{"formula": "CoFe₇", "sg": "Cmmm, #65", "xc": "DFT-PBEsol", "D(E) averaged from about 0.2 eV below to about 0.2 eV above E_F [states/eV per atom]": 0.879, "spin polarization near E_F [%]": 31.70, "maximum site-projected spin moment [μ_B]": 2.385}
{"formula": "Hf2ZrS6", "sg": "P-3m1", "case": "+3% shear strain between [11-20] and [1-100]", "xc": "CHGNet 0.3.0+D3(BJ) (machine-learned potential)", "strain energy per atom [meV per atom]": 1.547, "τ_shear [GPa]": 0.762}
{"formula": "Al₆NbTa", "sg": "P4/mmm, #123", "xc": "revTPSS", "D(E) averaged from about 0.2 eV below to about 0.2 eV above E_F [states/eV per atom]": 0.128}
{"formula": "Al₄As₃Sb", "sg": "P4̄3m, #215", "case": "+0.75% biaxial strain in the (001) plane", "xc": "DFT-PBEsol", "lowest Γ-point phonon frequency excluding acoustic modes (imaginary reported as negative) [1/cm]": 78.68}
{"formula": "CMn₃Sn", "sg": "Pm3̄m, #221", "xc": "PET-OMat-S (machine-learned potential)", "ΔH_f [eV atom⁻¹]": -0.08}
{"formula": "Bi₂O₆PbRu", "sg": "R32, #155", "case": "at 6 GPa", "xc": "DFT (r2SCAN)", "V/N [Å³ per atom]": 15.7}
{"formula": "GaNi₂Sb", "sg": "Pmn2₁, #31", "case": "+2.4% biaxial strain in the (001) plane", "xc": "DFT-PBEsol", "cell parameter a [Å]": 3.756, "unit cell dimension b [Å]": 5.635, "c-axis length [Å]": 5.599, "density ρ [g cm⁻³]": 8.655, "average nearest-neighbor distance [Å]": 2.445, "minimum distance from Sb to its nearest neighbors [Å]": 2.504}
{"formula": "Al₂Ga", "sg": "P3̄m1, #164", "xc": "MACE-MPA-0 (machine-learned potential)", "V/N [Å³ per atom]": 17.1}
{"formula": "HfN₃Zr₂", "sg": "P3̄m1, #164", "case": "+0.75% uniaxial strain along [0001]", "xc": "DFT-PBE", "V/N [Å³ per atom]": 12.0}
{"formula": "C₂SiSn", "sg": "P3m1, #156", "xc": "MACE-MPA-0 (machine-learned potential)", "V/N [Å³ per atom]": 14.2}
{"formula": "O₆Pb₂RuSn", "sg": "P4/mmm, #123", "xc": "SevenNet-0 (machine-learned potential)", "ΔH_f [eV atom⁻¹]": -1.16}
{"formula": "Br₆Cs₂Pt", "sg": "Fm3̄m, #225", "experiment": "a = 10.67 Å (powder)", "xc": "DFT-PBE", "density ρ [g cm⁻³]": 4.624, "average nearest-neighbor distance [Å]": 2.821, "cell parameter a [Å]": 11.05, "average distance from the Cs site to its 12 nearest neighbors [Å]": 3.917}
{"formula": "Ge₃Si", "sg": "P6̄m2, #187", "case": "+1% uniaxial strain along [0001]", "xc": "DFT (LDA)", "strain energy per atom [meV per atom]": 1.105, "uniaxial stress (+ tensile, − compressive) [GPa]": 1.642}
{"formula": "Tl4V2O7", "sg": "P-3m1", "experiment": "volume 18.17 Å³/atom (293 K, diffraction)", "xc": "PET-MAD-S 1.6 (machine-learned potential)", "V/N [Å³ per atom]": 18.4}
{"formula": "TaVNbCN2", "sg": "Amm2", "xc": "SCAN", "D(E) averaged from about 0.4 eV below to about 0.4 eV above E_F [states/eV per atom]": 0.286}
{"formula": "GeSnTe₄", "case": "free-standing 2D crystal", "xc": "revPBE", "D(E) averaged from about 0.2 eV below to about 0.2 eV above E_F [states/eV per atom]": 0.624}
{"formula": "O₉SnSr₃Ti₂", "sg": "P4/mmm, #123", "xc": "SCAN", "computed E_gap [eV]": 2.28}
{"formula": "InN₇Sc₃Y₃", "sg": "R3m, #160", "case": "+1.5% uniaxial strain along [0001]", "xc": "DFT-PBE", "V/N [Å³ per atom]": 13.2}
{"formula": "HfMo₂ReS₈", "sg": "P3m1, #156", "case": "on the lattice of TiMo2ReS8", "xc": "DFT (LDA)", "magnetization M [μ_B/atom]": 0.04}
{"formula": "omega-phase Ti", "case": "+3% biaxial strain in the (10-10) plane", "xc": "PET-OMAD-S (machine-learned potential)", "lowest Γ-point phonon frequency excluding acoustic modes (imaginary reported as negative) [1/cm]": 99.00}
{"formula": "PbSi₉", "sg": "C2, #5", "xc": "DFT-PBEsol", "cell parameter a [Å]": 8.890, "unit cell dimension b [Å]": 6.988, "c-axis length [Å]": 5.341, "density ρ [g cm⁻³]": 4.613, "average nearest-neighbor distance [Å]": 2.507, "β angle of the conventional unit cell [degrees]": 93.52}
{"formula": "cubic O₂Th", "case": "+5.4% shear strain between [001] and [110]", "xc": "PET-MAD-S 1.6 (machine-learned potential)", "strain energy per atom [meV per atom]": 7.339, "τ_shear [GPa]": 2.731}
{"formula": "Au₂GeP₂", "sg": "Cmcm, #63", "xc": "DFT (r2SCAN)", "remark": "doubtful", "D(E) averaged from about 0.2 eV below to about 0.2 eV above E_F [states/eV per atom]": 0.280}
{"formula": "CoIr₂Si₆", "sg": "I4/mmm, #139", "xc": "PET-OMat-S (machine-learned potential)", "V/N [Å³ per atom]": 14.7}
{"formula": "CSi2O6", "sg": "C222", "xc": "DFT-PBEsol", "ΔH_f [eV atom⁻¹]": -2.15}
{"formula": "As₂B₃Sb", "sg": "P3m1, #156", "case": "-0.8% uniaxial strain along [0001]", "xc": "DFT-PBEsol", "remark": "without LO-TO splitting", "maximum zone-center phonon frequency (no LO-TO splitting) [1/cm]": 703}
{"formula": "N₂TaV", "sg": "Amm2, #38", "xc": "DFT-PBEsol", "D(E) averaged from about 0.2 eV below to about 0.2 eV above E_F [states/eV per atom]": 0.110}
{"formula": "AsIn₃PSb", "sg": "Cm, #8", "xc": "PET-MAD-S 1.6+D3(BJ) (machine-learned potential)", "lowest Γ-point phonon frequency excluding acoustic modes (imaginary reported as negative) [1/cm]": 48.37}
{"formula": "Ge₈S₂Se₅Te", "sg": "Pm, #6", "case": "+2% uniaxial strain along [100]", "xc": "DFT (r2SCAN)", "harmonic average of the effective mass of holes over crystal directions [m0]": 0.464}
{"formula": "Mo", "sg": "Im-3m", "xc": "LDA (VWN)+SOC", "D(E) averaged from about 0.2 eV below to about 0.2 eV above E_F [states/eV per atom]": 0.627, "⟨v_F⟩ [10⁵ m/s]": 7.966}
{"formula": "LuO₆ScY₂", "sg": "P3m1, #156", "case": "+1.5% biaxial strain in the (0001) plane", "xc": "SevenNet-0 (machine-learned potential)", "strain energy per atom [meV per atom]": 4.781, "direction-averaged in-plane stress σ_ip (positive for tension) [GPa]": 3.834}
{"formula": "GeSi", "sg": "P6̄m2, #187", "xc": "DFT-PBE", "C33 [GPa]": 177.3, "C44 [GPa]": 43.33, "VRH Poisson's ratio": 0.203, "estimated Vickers hardness (empirical correlation) [GPa]": 8.280, "longitudinal acoustic velocity (polycrystalline average) [km/s]": 6.215, "polycrystalline shear wave velocity [km/s]": 3.793}